Calculated properties

- Al5PSb4 (space group R3m), at 3 GPa: HSE03 theoretical band-gap energy 0.8 eV
- Al2B2AsBi3 (space group C2): HSE06 hybrid DFT theoretical band-gap energy 0.5 eV
- NiPtAl$_2$ (space group #123), +0.8% [001] uniaxial strain: DFT-LDA theoretical band-gap energy 0.0 eV
- GdPdSb (space group F-43m): GGA-PBEsol theoretical band-gap energy 0.3 eV
- NbCuNi6 (space group Cmmm), at 4 GPa: BEEF-vdW theoretical band-gap energy 0.0 eV
- Ba$_2$AlO$_3$Br (space group #129): DD-r2SCANH theoretical band-gap energy 5.9 eV
- InAl$_3$Sb$_3$As (space group #160): SCAN0 theoretical band-gap energy 1.2 eV
- YRu$_2$Sb$_2$ (space group #139): HSEsol theoretical band-gap energy 0.0 eV
- SiGe (space group #44), P = 0.5 GPa: GFN1-xTB (tight binding) theoretical band-gap energy 0.0 eV; vs measured: Si0.5Ge0.5 (alloy, amorphous): optical gap 1.45 eV (film, hydrogenated a-Si,Ge:H, about 50 at.% Ge, glow discharge, Tauc plot)
- GaAl$_3$N$_3$As (space group #156): DFT-LDA theoretical band-gap energy 0.0 eV
- SnSi$_3$ (space group #115): DFT-LDA (remark: doubtful: the gap is so narrow that the bands may be crossed or inverted) theoretical band-gap energy 0.1 eV
- 1T-HfSe$_2$ (space group #164), strained +2.4% in shear between [1-100] and [11-20]: mBEEF theoretical band-gap energy 0.7 eV; vs measured: unstrained HfSe2 (P-3m1): band gap 1.1 eV
- Na5LiO6 (space group Cm): HSE06 hybrid DFT theoretical band-gap energy 4.3 eV
- Cu2Ag5 (space group C2/m): HSEsol+SOC theoretical band-gap energy 0.0 eV
- SnSiSSe$_3$ (space group #156): DFT-LDA theoretical band-gap energy 0.2 eV
- In$_3$Al$_2$AsSb$_4$ (space group #160), lattice parameters set to In$_3$Ga$_2$AsSb$_4$ values: HSE06 hybrid DFT theoretical band-gap energy 0.3 eV
- AlB2-type ZrB2 (space group P6/mmm): HSE06 hybrid DFT theoretical band-gap energy 0.0 eV
- A15 Nb$_3$Si (space group #223): WC theoretical band-gap energy 0.0 eV; vs measured: band gap 0 eV (a metal, no gap)
- MgAuCuSn (space group #216), lattice parameters set to MgNiCuSn values: HSE06 hybrid DFT theoretical band-gap energy 0.0 eV
- Al$_3$NP$_2$ (space group #115): r2SCANh theoretical band-gap energy 1.3 eV
- Ti2WNi (space group P4/mmm): HSEsol theoretical band-gap energy 0.0 eV
- orthorhombic tridymite (SiO$_2$) (space group #20), -3% [001] uniaxial strain: DFT-LDA theoretical band-gap energy 5.5 eV; vs measured: unstrained SiO2 (amorphous, fused silica): band gap 9.0 eV (298 K)
- In2ScAl2N5 (space group R3m): vdW-DF-C09 theoretical band-gap energy 1.2 eV
- LaCuSeTe (space group #166): HSE06 hybrid DFT theoretical band-gap energy 1.5 eV